C4H10Cl4MoO2 (Cc): calculated and measured properties

Volume
- calculated, r2SCAN+rVV10: 12.34 Å³/atom
- experiment: 12.71 Å³/atom (100 K, diffraction)